DFT results

In the lab, KCuO2 (Cmcm) shows a volume of 17.33 Å³/atom (diffraction).
Task: estimate the r2SCAN+U result for KCuO2 (potassium copper oxide) (space group Cmcm).
Answer: volume 17.3 Å³/atom

Q: What does r2SCAN+rVV10 give for Te2O3F2 (space group P-1)?
A: The volume is 14.2 Å³/atom.

Task: estimate the r²SCAN result for the Fe-Co compound FeCo3 (space group Pm-3m).
Answer: volume 11.1 Å³/atom

Task: estimate the r²SCAN result for MgP2 (magnesium phosphide) (space group Pna21).
Answer: volume 23.1 Å³/atom

Task: estimate the GGA-PBEsol result for Cr2GaC MAX phase.
Answer: volume 10.8 Å³/atom

Q: What does r²SCAN give for the Lu-Mn-Al compound LuMn5Al7 (space group Imm2)?
A: The volume is 15.3 Å³/atom.

Task: estimate the r2SCANh result for TiVO4 (titanium vanadium oxide) (space group C2221).
Answer: volume 11.1 Å³/atom

Task: estimate the r²SCAN result for LiMgSb (lithium magnesium antimonide) (space group P63mc).
Answer: volume 24.4 Å³/atom

Task: estimate the r2SCAN+rVV10 result for RbInTe2 (rubidium indium telluride) (space group R-3m).
Answer: volume 35.1 Å³/atom

Task: estimate the r2SCAN+U result for CdNi2O4 (cadmium nickel oxide) (space group I41/amd).
Answer: volume 11.0 Å³/atom

Task: estimate the r²SCAN result for Cd2PtO4 (cadmium platinum oxide) (space group Pbam).
Answer: volume 12.2 Å³/atom

Task: estimate the r2SCAN+rVV10 result for Cu2CdSnTeSe3 (space group Cm).
Answer: volume 25.5 Å³/atom

Q: What does HSEsol give for InAlTe3 (space group Cc)?
A: The volume is 33.3 Å³/atom.

Task: estimate the r²SCAN result for Li4InF7 (lithium indium fluoride) (space group F-43m).
Answer: volume 12.7 Å³/atom

Q: What does r²SCAN give for Hf6O (hafnium oxide) (space group R-3)?
A: The volume is 19.4 Å³/atom.

Experimentally, NbCoB2 (Pnma) has a volume of 9.72 Å³/atom (diffraction).
Q: What does r²SCAN give for NbCoB2 (niobium cobalt boride) (space group Pnma)?
A: The volume is 9.6 Å³/atom.

Q: What does r²SCAN give for the Li-Ni-Rh compound LiNi2Rh (space group Cmmm)?
A: The volume is 11.6 Å³/atom.

Q: What does r²SCAN give for the Pr-Ni-Hg compound PrNiHg (space group P-62m)?
A: The volume is 21.2 Å³/atom.

Q: What does r²SCAN give for the Hf-Co-Cu-Sn compound Hf2CoCuSn2 (space group P3m1)?
A: The volume is 18.2 Å³/atom.

Measurements on TiO2 (P42/mnm) find a volume of 10.41 Å³/atom (diffraction).
Task: estimate the r2SCAN+U result for hollandite TiO2 (no spin).
Answer: volume 12.9 Å³/atom

Q: What does r2SCAN+rVV10 give for Cd2GeSiP4 (space group I-4)?
A: The volume is 21.6 Å³/atom.

In experiments on IrO2 (P42/mnm), the volume is 10.68 Å³/atom (diffraction).
Task: estimate the r²SCAN result for rutile-type IrO2.
Answer: volume 10.6 Å³/atom

Measurements on BaNiGe (Pnma) find a volume of 25.03 Å³/atom (293 K, diffraction).
Task: estimate the r²SCAN result for BaNiGe (barium nickel germanide) (space group Pnma).
Answer: volume 25.2 Å³/atom

Task: estimate the r²SCAN result for the Sc-Ir-Ga compound Sc3Ir4Ga (space group Pmmm).
Answer: volume 15.8 Å³/atom